## orthorhombic CdMg₂Se₂Te (space group Cmc2₁, #36)
HSE06 results
computed smallest direct gap: 2.769 eV
harmonic mean of the directional hole effective masses: 0.513 m_0

## cubic CaF₂ (space group Fm3̄m, #225), +0.5% uniaxial strain along [111]
GGA-PBEsol results
computed smallest direct gap: 7.493 eV
measured: unstrained CaF2 (Fm-3m): smallest direct gap = 12.1 eV (far-UV reflectance)

## trigonal BiO₃Sc (space group P3̄m1, #164)
AM05 results
computed smallest direct gap: 1.937 eV

## rhombohedral GeMg₂O₆Zr (space group R3, #146)
TPSS results
computed smallest direct gap: 4.329 eV

## stannite Cu2ZnGeSe4 (space group I-42m), +1% uniaxial strain along [110]
HSE06 results
computed smallest direct gap: 0.844 eV
total energy per atom referenced to zero strain: 0.557 meV/atom
uniaxial stress (tension positive): 0.808 GPa
measured: unstrained Cu2ZnGeSe4 (I-4): band gap = 1.38 eV (powder, diffuse reflectance)

## PbSn2Mg2Te5 (space group I4mm), +3% uniaxial strain along [110], other dimensions held
M06-SX results
computed smallest direct gap: 1.048 eV

## rhombohedral Ba₂NiO₆Pd (space group R3, #146)
GGA-PBEsol results
computed smallest direct gap: 0.590 eV

## Zn8SeTe7 (space group Pmm2)
TPSSh results
computed smallest direct gap: 1.805 eV
median photon energy hν for optical transitions: 5.234 eV

## hexagonal S₂W (space group P6̄m2, #187), at 3 GPa
r2SCAN+D3(BJ) results
computed smallest direct gap: 2.038 eV
measured: S2W (P63/mmc) at ambient pressure: smallest direct gap = 2.0 eV (300 K, A exciton transition energy, exciton binding not added)

## cuprite (Cu₂O)
DD-r2SCANH results
computed smallest direct gap: 1.796 eV
measured: band gap = 2.1 eV (cuprite)

## monoclinic Ag₄GeSe₄SiTe₄Zn₂ (space group C2, #5)
r²SCAN results
computed smallest direct gap: 0.782 eV

## trigonal Ga₃O₁₄Si₂TaZn₃ (space group P321, #150), on the lattice of Zn3Al3Si2TaO14
HSE06 results
computed smallest direct gap: 5.012 eV